DFT results

Within GGA-PBE, AlGaPSb (R3m) (-3% biaxial strain parallel to (10-10)) is found to have a cell volume per atom of 24.5 Å3/atom.

Sn2AsBr (Amm2) was studied in rVV10, where its cell volume per atom equals 29.2 Å3/atom.

TlCrS2 (R3m) was studied in MACE-MPA-0 (machine-learned potential), where its cell volume per atom equals 22.8 Å3/atom. In experiments on TlCrS2 (R3m), the volume is 19.80 Å³/atom (diffraction).

NiPtSi2 (Pmc21) was studied in r²SCAN, where its cell volume per atom equals 13.5 Å3/atom.

PdCo (P-3m1) was studied in PET-OMat-S (machine-learned potential), where its cell volume per atom equals 13.3 Å3/atom.

Within GGA-PBEsol, HfGe2SiO8 (Pmmm) (+0.5% axial strain in the [001] direction) is found to have a cell volume per atom of 9.9 Å3/atom.

Within GGA-PBE, Tl3ClBr2 (P-6m2) (-2.4% biaxial strain parallel to (0001)) is found to have a cell volume per atom of 36.3 Å3/atom.

Within MACE-MPA-0 (machine-learned potential), NiGe (nickel germanide) (P63/mmc) is found to have a cell volume per atom of 14.3 Å3/atom. Experimentally, NiGe (Pnma) has a volume of 13.40 Å³/atom (diffraction).

hexagonal molybdenum disilicide was studied in revPBE, where its cell volume per atom equals 13.7 Å3/atom. Measurements on MoSi2 (I4/mmm) find a volume of 13.42 Å³/atom (diffraction).

Within r²SCAN, Nb5As6 (P63/mcm) is found to have a cell volume per atom of 18.9 Å3/atom.

Within GGA-PBEsol, Al3InN4 (Pm-3m) is found to have a cell volume per atom of 9.6 Å3/atom.

Within PET-OMat-S (machine-learned potential), Y3CuS3TeSe (P-6) is found to have a cell volume per atom of 35.9 Å3/atom.

Within PBEsol+D3(BJ), ZnSe (P63mc) is found to have a cell volume per atom of 21.8 Å3/atom. Measurements on ZnSe (F-43m) find a volume of 22.55 Å³/atom (diffraction).

Within GGA-PBE, CuHgAs (P4/nmm) (at 1.5 GPa) is found to have a cell volume per atom of 18.6 Å3/atom.

cubic strontium titanate (-1.6% biaxial strain parallel to (001)) was studied in GGA-PBEsol, where its cell volume per atom equals 11.5 Å3/atom. Measurements on unstrained SrTiO3 (Pm-3m) find a volume of 11.91 Å³/atom (diffraction).

Ga2Al3Sb5 (I-4m2) (at 6 GPa) was studied in GGA-PBE, where its cell volume per atom equals 27.3 Å3/atom.

Within r²SCAN, SnPt2YP (P4/nmm) is found to have a cell volume per atom of 19.5 Å3/atom.

Nb3TaN4 (Pmm2) was studied in PET-OMAD-S (machine-learned potential), where its cell volume per atom equals 10.4 Å3/atom.

Within rev-vdW-DF2, 2H-molybdenum ditelluride (P63/mmc) (-2% axial strain in the [11-20] direction) is found to have a cell volume per atom of 25.1 Å3/atom. In the lab, unstrained MoTe2 (P63/mmc) shows a volume of 24.96 Å³/atom (diffraction).

RuTaBa2O6 (P4/mmm) was studied in MACE-MPA-0 (machine-learned potential), where its cell volume per atom equals 14.0 Å3/atom.

Within GGA-PBE, CoCd3Se2S2 (Amm2) (NM calculation) is found to have a cell volume per atom of 24.8 Å3/atom.

Within GGA-PBE, ZnCu2Ni (P4/mmm) (-3% axial strain in the [001] direction) is found to have a cell volume per atom of 11.9 Å3/atom. In experiments on unstrained ZnCu2Ni (P4/mmm), the volume is 12.01 Å³/atom (diffraction).

Ga6P3As2Sb (Cm) (-1% biaxial strain parallel to (010)) was studied in GFN1-xTB (tight binding), where its cell volume per atom equals 23.6 Å3/atom.

ZnMgO2 (Pmn21) was studied in GGA-PBE, where its cell volume per atom equals 12.3 Å3/atom.

Within MACE-MPA-0 (machine-learned potential), PbSe2O5 (P21/c) (-1% uniaxial strain along [010]) is found to have a cell volume per atom of 17.7 Å3/atom. Measurements on unstrained PbSe2O5 (P21/c) find a volume of 15.58 Å³/atom (295 K, diffraction).

Within optB88-vdW, SnGeS2 (Cmc21) is found to have a cell volume per atom of 24.3 Å3/atom.

SiO2 (silica) (Cc) (-1.2% axial strain in the [010] direction) was studied in BKS (force field) (remark: doubtful: it relaxed to a cell whose proportions differ from the given one's by over 8%), where its cell volume per atom equals 14.4 Å3/atom. When unstrained SiO2 (Cc) is measured, the volume is 14.65 Å³/atom (diffraction).

Within MACE-MPA-0 (machine-learned potential), AlRhCu (P3m1) is found to have a cell volume per atom of 13.6 Å3/atom.

SnTa3 (Pm-3m) was studied in GGA-PBEsol, where its cell volume per atom equals 18.2 Å3/atom. Experimentally, SnTa3 (Pm-3n) has a volume of 18.36 Å³/atom (diffraction).

FeBN2 (P-3m1) (at 4 GPa) was studied in LDA, where its cell volume per atom equals 8.8 Å3/atom.

NbTiGe2Si2 (F222) was studied in GGA-PBE, where its cell volume per atom equals 15.5 Å3/atom.

bcc antimony was studied in SCAN, where its cell volume per atom equals 26.2 Å3/atom. As measured, Sb (R-3m) has a volume of 30.20 Å³/atom (diffraction).